| compound | space group | system | measured | method | remark | result |
|---|---|---|---|---|---|---|
| ordered Hf0.5Ti0.5N | P4/nmm, tetragonal | - | - | PBEsol | - | cell volume per atom 10.5 Å³ per atom |
| D022 vanadium trialuminide | - | at 6 GPa | - | r2SCAN | - | (V − V0)/V0 -4.093 % |
| TiWRuAl | F-43m, cubic | - | - | PET-MAD-S 1.6 (machine-learned potential) | - | elastic stiffness constant C11 183.0 GPa; elastic stiffness constant C12 191.2 GPa; elastic stiffness constant C44 84.21 GPa |
| CdHg3S4 | Cm | - | - | Stillinger-Weber (force field) | - | mixing energy relative to CdS and HgS in the P63mc structure 0.046 meV atom⁻¹ |
| cubic SrF2 | Fm-3m | - | volume 15.54 Å³/atom (diffraction) | PET-MAD-S 1.6+D3(BJ) (machine-learned potential) | - | cell volume per atom 16.1 Å³ per atom |
| rutile stannic oxide | - | -3% biaxial strain in the (001) plane, other dimensions held | unstrained SnO2 (P42/mnm): band gap 3.6 eV (300 K, optical) | GW (G0W0@PBE) | - | theoretical band-gap energy 3.18 eV |
| ZnSiN2 | R3m | - | - | PBE+D3(BJ) | - | incompressibility 178 GPa |
| zinc-blende gallium(III) phosphide | - | +1% biaxial strain in the (001) plane, other dimensions held | unstrained GaP (F-43m): hole mass 0.5 m_e (mean value) | r2SCAN | - | harmonic average of the effective mass of holes over crystal directions 0.221 mₑ; E_strained − E_unstrained 2.550 meV atom⁻¹; average in-plane normal stress (+ tensile, − compressive) 1.963 GPa |
| Ga2AlP2N | I-4m2, tetragonal | - | - | PET-OMat-S (machine-learned potential) | - | Voigt–Reuss–Hill shear modulus 57.07 GPa; isotropic Young's modulus in the Voigt–Reuss–Hill (VRH) scheme 142.7 GPa; elastic stiffness constant C11 185.6 GPa; elastic stiffness constant C12 35.38 GPa; elastic stiffness constant C13 67.74 GPa; elastic stiffness constant C33 143.7 GPa |
| ordered Cd0.5Zn0.5Se | P-4m2, tetragonal | -3% uniaxial strain along [001], other dimensions held | - | Stillinger-Weber (force field) | - | E_strained − E_unstrained 6.357 meV atom⁻¹; uniaxial tensile stress (negative in compression) -2.760 GPa |
| HfP2 (hafnium diphosphide) | P6/mmm, hexagonal | - | - | PBEsol | without LO-TO splitting | highest Γ-point phonon frequency 297 cm⁻¹ |
| AlB2-type tantalum diboride | P6/mmm, hexagonal | at 4 GPa | TaB2 (AlB2 type, P6/mmm) at ambient pressure: resistivity 33 μΩ cm; TaB2 (P6/mmm) at ambient pressure: resistivity 14 μΩ cm (295 K, handbook value) | r2SCAN | - | phonon-limited basal-plane resistivity at room temperature 10.47 μΩ·cm; c-axis ρe-ph at room temperature 10.42 μΩ·cm; electron-phonon mass enhancement parameter λ 1.014; conduction-electron mean free path at room temperature 6.114 nm |
| Sn (elemental tin) | Fm-3m, cubic | - | - | GFN1-xTB (tight binding) | - | energy referenced to the white-tin (A5) structure -578.2 meV atom⁻¹ |
| ordered Mg0.5Zn0.5O | P-4m2, tetragonal | - | Mg0.5Zn0.5O (alloy): band gap 4.5 eV (film, metastable solid solution) | r2SCAN | - | theoretical band-gap energy 2.51 eV |
| WAlN2 | P3m1, trigonal | - | - | PET-OMAD-S (machine-learned potential) | - | cell volume per atom 11.0 Å³ per atom |
| LaAl2Ge2 | P-3m1, trigonal | -2% uniaxial strain along [0001] | unstrained LaAl2Ge2 (P-3m1): volume 22.43 Å³/atom (diffraction) | AM05 | - | cell volume per atom 21.8 Å³ per atom |